Computed values

At the HISS level, ordered Cd$_{0.25}$Hg$_{0.75}$Se [I$\bar{4}$2m, no. 121] shows a calculated width of the largest electronic gap close to E$_F$ of 0.430 eV and a calculated energy gap between occupied and unoccupied states of 0.430 eV.
According to DFT (PBEsol), AgNaRbSb [P2$_1$/m, no. 11] has a calculated width of the largest electronic gap close to E$_F$ of 0.733 eV and a calculated energy gap between occupied and unoccupied states of 0.733 eV.
According to N12-SX, a nanosheet of scandium(III) iodide has a calculated width of the largest electronic gap close to E$_F$ of 3.267 eV and a calculated energy gap between occupied and unoccupied states of 3.267 eV.
According to SCAN0, Ba$_2$IKO$_6$ [R$\bar{3}$, no. 148] has a calculated width of the largest electronic gap close to E$_F$ of 5.814 eV and a calculated energy gap between occupied and unoccupied states of 5.814 eV.
According to DFT (PBEsol), a neutral Li vacancy in Rb2NaLiTe2 [P-4m2] (24-atom cell) has a calculated width of the largest electronic gap close to E$_F$ of 2.116 eV and a calculated energy gap between occupied and unoccupied states of 0.000 eV.
At the CAM-B3LYP level, Sn substituting for Si in Sr3SiO [Pnma] (1 in 8) shows a calculated width of the largest electronic gap close to E$_F$ of 3.446 eV and a calculated energy gap between occupied and unoccupied states of 3.446 eV. Experimentally, Sr3SiO (Pnma) has an optical gap of 0.84 eV (from a Tauc plot for a direct gap, at room temperature, by diffuse reflectance, on a pressed powder).
According to HSE12, ordered Ga$_{0.5}$Al$_{0.5}$Te$_{0.375}$Se$_{0.625}$ [P3m1, no. 156] has a calculated width of the largest electronic gap close to E$_F$ of 1.512 eV and a calculated energy gap between occupied and unoccupied states of 1.512 eV.
According to SCAN0, neutral Te$_\text{i}$ in Cd$_4$Hg$_2$Se$_3$Te$_3$ [P3m1, no. 156] (simulation box of 36 atoms) has a calculated width of the largest electronic gap close to E$_F$ of 1.458 eV and a calculated energy gap between occupied and unoccupied states of 1.458 eV.
According to HSE06 hybrid DFT, N$_\text{Se}$ (site 2 of 4) in CdS$_2$Se$_4$Zn$_5$ [P1, no. 1] (1 in every 8 substituted) has a calculated width of the largest electronic gap close to E$_F$ of 2.117 eV and a calculated energy gap between occupied and unoccupied states of 0.000 eV.
According to HSE06 hybrid DFT, Ni$_\text{Rh}$ in InO$_6$RhSr$_3$ [R$\bar{3}$c, no. 167] (1 in every 4 substituted) has a calculated width of the largest electronic gap close to E$_F$ of 2.076 eV, a calculated energy gap between occupied and unoccupied states of 1.273 eV, a total spin moment m$_s$ of the cell of 1 μB and a maximum site-projected spin moment of 0.957 μB.
At the HSE06 hybrid DFT level, N$_\text{O}$ in ordered Cd$_{0.25}$Zn$_{0.75}$O [P$\bar{4}$3m, no. 215] (1 in every 16 substituted) shows a calculated width of the largest electronic gap close to E$_F$ of 1.549 eV, a calculated energy gap between occupied and unoccupied states of 1.549 eV, a total spin moment m$_s$ of the cell of 1 μB and a maximum site-projected spin moment of 0.502 μB. Measurements on Cd0.25Zn0.75O (alloy, P63mc) find a band gap of 2.46 eV (film, near-band-edge luminescence).
According to GFN1-xTB (tight binding), Sb$_\text{As}$ (4-fold site) in AlAs$_2$B$_4$P$_3$ [R3m, no. 160] (1 in every 14 substituted) has a calculated width of the largest electronic gap close to E$_F$ of 0.488 eV and a calculated energy gap between occupied and unoccupied states of 0.488 eV.
According to r2SCAN meta-GGA, Al2TaNbO8 [Cm] has a calculated width of the largest electronic gap close to E$_F$ of 4.144 eV and a calculated energy gap between occupied and unoccupied states of 4.144 eV.
At the HSE06 hybrid DFT level, O$_\text{N}$ (site 4 of 4) in Al$_2$Ga$_3$InN$_6$ [Pmm2, no. 25] (x_O = 8.33%) shows a calculated width of the largest electronic gap close to E$_F$ of 1.881 eV and a calculated energy gap between occupied and unoccupied states of 0.000 eV.
At the r2SCAN meta-GGA level, Sc$_\text{In}$ in pyrochlore indium digermanate (1 in every 8 substituted) shows a calculated width of the largest electronic gap close to E$_F$ of 2.310 eV and a calculated energy gap between occupied and unoccupied states of 2.310 eV. In the lab, undoped In2Ge2O7 (C2/m) shows a band gap of 4.43 eV.
According to TM, Pd$_\text{Cu}$ in stannite CdCu$_2$SiTe$_4$ (1 in every 8 substituted) has a calculated width of the largest electronic gap close to E$_F$ of 0.386 eV and a calculated energy gap between occupied and unoccupied states of 0.000 eV.